Crystal  Symmetry  System  Theory  Remark  Result  measured
Ge$_5$Si$_6$C$_5$  Cm  at p = 8 GPa  DFT-LDA  -  DOS within ~0.4 eV of E$_F$ 0.147 states/eV per atom  -
Fe$_3$NiB$_2$ (iron nickel boride)  Cmcm  -  PET-OMat-S (machine-learned potential)  without LO-TO splitting  highest phonon wavenumber at q = 0 (without LO–TO splitting) 524 1/cm  -
W$_2$MoS$_5$Se  -  freestanding sheet, uniaxially strained by +1% along a shortest lattice vector, transverse dimensions unchanged  HSE06@PBE  -  calculated minimum direct band gap 2.218 eV  -
ThCr2Si2-type LaCo$_2$P$_2$  I4/mmm  -  GGA-PBE  -  DOS within ~0.2 eV of E$_F$ 0.727 states/eV per atom; spin polarization near E$_F$ 38.17 %; largest atomic spin magnetic moment 0.379 Bohr magnetons  ordered moment 0.44 μB (tetragonal ThCr2Si2-type, for Co, neutron powder diffraction)
ordered Sn$_{0.25}$Ge$_{0.75}$O$_2$  Immm  -  GGA-PBEsol  -  unit cell dimension a 5.948 angstrom; b lattice parameter 6.345 angstrom; c-axis length 6.444 angstrom; density 6.346 g cm⁻³; mean nearest-neighbour distance 1.906 angstrom; minimum first-shell coordination distance d$_{min}$ of O 1.879 angstrom  -
ZrTiCo2As2  P-4m2  -  r2SCAN+rVV10  doubtful  average electron effective mass 1.93 mₑ  -
BiSbTe3  P21/m  -  DFT-LDA  doubtful: the gap is so narrow that the bands may be crossed or inverted  calculated band gap 0.1 eV  -
La$_2$ScTiO$_6$ (lanthanum scandium titanium oxide)  P4/mmm  -  GGA-PBE  -  E$_f$ -3.3 eV atom⁻¹  -
rhombohedral perovskite LaGaO$_3$  -  (0001) in-plane biaxial strain of -0.75%  PET-OMAD-S (machine-learned potential)  -  strain energy per atom 1.589 meV per atom; mean biaxial stress (tension positive) -2.851 GPa  -
Cd4SSeTe2  Pm  at 0.5 GPa  PET-MAD-S 1.6 (machine-learned potential)  -  volume 31 Å^3/atom  -
CuFe$_7$C$_2$ (copper iron carbide)  P4/mmm  (001) in-plane biaxial strain of -1.5%  PET-OMat-S (machine-learned potential)  -  strain energy per atom 6.394 meV per atom; mean biaxial stress (tension positive) -6.721 GPa  -
Ge$_3$N$_2$  R3m  -  r2SCAN+rVV10  -  DOS within ~0.2 eV of E$_F$ 0.228 states/eV per atom  -
MnBi$_2$Se$_4$ (manganese bismuth selenide)  -  freestanding sheet  RPBE  -  net magnetic moment μ 0.7 Bohr magnetons per atom  -
Au$_2$Ga$_2$S$_3$Se  Pm  -  GGA-PBE  -  calculated band gap 0.0 eV  -
BaSrZr2O6  P4/mmm  -  GGA-PBEsol  -  shear modulus (VRH average) 95.07 GPa; Young's modulus E in the Hill approximation 239.0 GPa; c$_{11}$ 333.3 GPa; c$_{12}$ 80.10 GPa; c$_{13}$ 78.43 GPa  -
CuInSiO$_4$  I2$_1$2$_1$2$_1$  -  r2SCAN meta-GGA  -  DOS within ~0.4 eV of E$_F$ 0.468 states/eV per atom  -
AgLiCuS$_2$ (silver lithium copper sulfide)  I$\bar{4}$m2  at p = 8 GPa  r2SCAN meta-GGA  -  calculated band gap 0.0 eV  -
Ag$_2$S (silver sulfide)  Cmcm  (001) in-plane biaxial strain of -1.5%  GGA-PBEsol  without LO-TO splitting  highest phonon wavenumber at q = 0 (without LO–TO splitting) 295 1/cm  -
2H-MoTe$_2$  P6$_3$/mmc  (0001) in-plane biaxial strain of -1%  GW (G₀W₀@PBE)  -  calculated band gap 1.0 eV  unstrained MoTe2 (2H, P63/mmc): band gap 1.0 eV
Ag2PbGeTe4  Ama2  -1.6% biaxial strain in the (001) plane  HSE06@PBE  -  calculated band gap 0.9 eV  -
CrN (chromium nitride)  I4/mmm  -2.4% [110] uniaxial strain, lateral dimensions fixed  revPBE  -  net magnetic moment μ 0.0 Bohr magnetons per atom  -
HfSSe  P$\bar{3}$m1  -  r2SCAN+D3(BJ)  -  unit cell dimension a 3.681 angstrom; c-axis length 12.07 angstrom; density 6.791 g cm⁻³; mean nearest-neighbour distance 2.598 angstrom  a = 3.682 Å (CdI2 type)
MoNbCN  R3m  -  vdW-DF  -  E$_f$ -0.6 eV atom⁻¹  -
AuGaSn intermetallic  I4mm  -  PET-OMat-S (machine-learned potential)  -  volume 21 Å^3/atom  -
ordered Si$_{1.5}$Ge$_{1.5}$N$_4$  Pm  (001) in-plane biaxial strain of +1%  GGA-PBE  -  hole effective mass (harmonic mean over directions) 1.253 mₑ; mean biaxial stress (tension positive) 3.790 GPa  -
CrAlO$_2$Cl$_2$  Pmm2  under uniaxial strain of +3% in the [010] direction  LDA+U  -  net magnetic moment μ 0.5 Bohr magnetons per atom  -
In$_7$GaTeSe$_7$  P3m1  -  PET-MAD-S 1.6+D3(BJ) (machine-learned potential)  -  incompressibility 29 GPa  -
Ti$_2$VCN$_2$  Imm2  -  GGA-PBEsol  -  DOS within ~0.2 eV of E$_F$ 0.458 states/eV per atom  -
SrNbO$_3$ (strontium niobium oxide)  Imma  -  GGA-PBE  doubtful: it includes the strain energy of another functional's geometry  ΔE relative to Pm$\bar{3}$m -3.14 meV per atom  -
CuFeSeTe  Pmm2  (001) in-plane biaxial strain of +1.6%  rev-vdW-DF2  -  net magnetic moment μ 0.0 Bohr magnetons per atom  -
Ru$_3$NiGeSi$_3$  Pm  -  r2SCAN meta-GGA  -  DOS within ~0.2 eV of E$_F$ 0.362 states/eV per atom  -
Li$_4$MgGeO$_4$  C2/m  -  GGA-PBEsol  -  unit cell dimension a 11.35 angstrom; b lattice parameter 3.023 angstrom; c-axis length 5.601 angstrom; density 3.372 g cm⁻³; mean nearest-neighbour distance 1.970 angstrom; lattice angle β of the conventional cell 104.7 °  -